Computed values

According to PET-OMAD-S (machine-learned potential), K2CdBr2Cl2 (No. 12) has a volume of 29.9 Å³/atom.
At the HISS level, TiVGe4 (F222) shows a volume of 14.6 Å³/atom.
According to r²SCAN, ordered Ga0.25Al0.75N (No. 160) ((0001) in-plane biaxial strain of -1%) has a volume of 10.5 Å³/atom.
According to LDA, Cu7In (No. 225) has a volume of 12.1 Å³/atom.
According to rigid-ion Morse (force field), Ba2Sn3O8 (No. 12) ((001) in-plane biaxial strain of -1.5%) has a volume of 16.1 Å³/atom.
At the SG4 level, L12 Pt3Cd shows a volume of 15.7 Å³/atom.
According to r2SCAN+SOC, Ti4PtCu (No. 65) has a volume of 15.6 Å³/atom.
According to r²SCAN, CaRh3SiGe (No. 187) has a volume of 16.6 Å³/atom.
At the vdW-DF-cx level, SrInBi2 (No. 12) shows a volume of 30.9 Å³/atom.
According to HSE, Nb3Ru (No. 225) (pressurized to 15 GPa) has a volume of 15.4 Å³/atom.
At the HSE level, Pb6CdSTe6 (No. 160) ((0001) in-plane biaxial strain of +0.75%) shows a volume of 32.6 Å³/atom.
At the r²SCAN level, CsK2AsO4 (No. 121) (pressurized to 2.5 GPa) shows a volume of 18.9 Å³/atom.
According to rev-vdW-DF2, InCdBiBr4Cl2 (C2) has a volume of 34.4 Å³/atom.
At the LDA level, LiTiPtGa (No. 216) shows a volume of 13.6 Å³/atom.
At the r²SCAN level, MgOF (C2/m) shows a volume of 9.8 Å³/atom.
At the PET-MAD-S 1.6 (machine-learned potential) level, V3C2Si (P63/mmc) shows a volume of 10.5 Å³/atom.
According to optB88-vdW, Sb2Se2Te (No. 160) has a volume of 30.4 Å³/atom. Measurements on Sb2Se2Te (R3m) find a volume of 28.79 Å³/atom (diffraction).
According to LDA, CdNbPt2 (No. 123) has a volume of 15.9 Å³/atom.
According to r2SCAN+SOC, CaScCu2Pb2 (No. 164) ((0001) in-plane biaxial strain of +0.5%) has a volume of 22.0 Å³/atom.
According to vdW-DF-cx, Ti3Ni2Ga (No. 123) has a volume of 13.9 Å³/atom.
According to GGA-PBEsol, Mo3Al (No. 63) has a volume of 15.1 Å³/atom.
At the r²SCAN level, beta-ruthenium tetraphosphide (No. 2) shows a volume of 15.6 Å³/atom. In the lab, it shows a volume of 15.44 Å³/atom (diffraction).
At the r²SCAN level, InGaNAs (R3m) shows a volume of 19.1 Å³/atom.
According to GGA-PBEsol, Li3AgAu2At6 (No. 157) has a volume of 35.4 Å³/atom.